Calculated properties

| Formula | Space group | Case | Method | Result | measured |
|---|---|---|---|---|---|
| Pt3In | I4/mmm | - | WC | density of states within about 0.2 eV of the Fermi level 0.903 states/eV per atom; mean Fermi velocity 3.331 10⁵ m/s | - |
| chalcopyrite AgAlSe2 | I-42d | +1% biaxial strain in the (001) plane | DFT-PBEsol | computed smallest direct gap 1.044 eV | unstrained AgAlSe2 (I-42d): band gap = 2.55 eV |
| Hf1 Nb2 O8 Ta1 | C2/m, No. 12 | - | PBEsol+DMFT | largest lasting moment of a d shell in the paramagnet 0.394 μB; largest instantaneous moment of a d shell 1.518 μB; mass enhancement of the quasiparticles 1.320 | - |
| Ni2 Rh1 Ru7 | P3m1, No. 156 | - | DFT-PBEsol | lattice constant a 2.669 Å; lattice constant c 20.84 Å; density 11.98 g/cm³; mean distance to the nearest neighbour 2.576 Å | - |